Simulation summary

Crystal & Symmetry & System & expt. & Theory & Remark & Result \\
\hline
WMoCuAl5 & P4/mmm & - & - & DFT-PBE & without LO-TO splitting & top optical phonon 384 cm-1 \\
CdZn$_2$S$_3$ & P3m1, #156 & under biaxial strain of -2.4% in the (0001) plane & - & PBE0 & - & calculated band gap 3.08 eV \\
Li2ClF & P4/mmm & +3% uniaxial strain along [100], other dimensions held & - & DFT-PBEsol & - & calculated band gap 6.33 eV \\
NbC & F-43m & - & NbC (NaCl type, Fm-3m): formation enthalpy = -138.2 kJ/mol & SCAN & doubtful: it includes the strain energy of another functional's geometry & energy of formation -0.12 eV/atom \\
W2GeSi3 & Cm & +1% uniaxial strain along [001] & - & r2SCAN+rVV10 & - & density of states within about 0.2 eV of the Fermi level 0.083 states/eV per atom \\
Y4P2Se3 & P-6m2 & - & - & DFT-r2SCAN & - & energy of formation -1.62 eV/atom \\
YSc2Ga3N6 & P3m1 & - & - & PET-OMAD-S (machine-learned potential) & - & lowest optical phonon at the zone centre (negative if imaginary) -92.90 cm⁻¹ \\
rosiaite-type lead metaantimonate & - & P = 3 GPa & PbSb2O6 (P-31m) at ambient pressure: volume = 14.49 Å³/atom (diffraction) & DFT-PBE & - & volume 14.7 Å³/atom \\